Calculations on tetragonal Al4Ga3ZnSr2 [P-4m2] with r²SCAN yield a volume of 20.9 Å^3/atom.
Calculations on monoclinic PaPdLiTe3 [P21/m] with r²SCAN+rVV10 yield a volume of 25.7 Å^3/atom.
With r²SCAN, we obtain for trigonal Ga2Pd2YSr [P-3m1] a volume of 22.2 Å^3/atom.
With r²SCAN, we obtain for monoclinic Al2Au3Zr2 [C2/m] a volume of 18.2 Å^3/atom.
Calculations on rhombohedral Cu2Rh7Sr3 [R-3m] with r²SCAN yield a volume of 17.8 Å^3/atom.
With r²SCAN+rVV10, we obtain for orthorhombic Ce2RbSe6 [Immm] a volume of 29.5 Å^3/atom.
Calculations on triclinic C7H10AgN3O3 [P-1] with r²SCAN+rVV10 yield a volume of 8.9 Å^3/atom. In experiments on C7H10AgN3O3 (P-1), the volume is 9.47 Å³/atom (298 K, diffraction).
With r²SCAN, we obtain for monoclinic Sn2Au3Pd4 [C2/m] a volume of 17.0 Å^3/atom.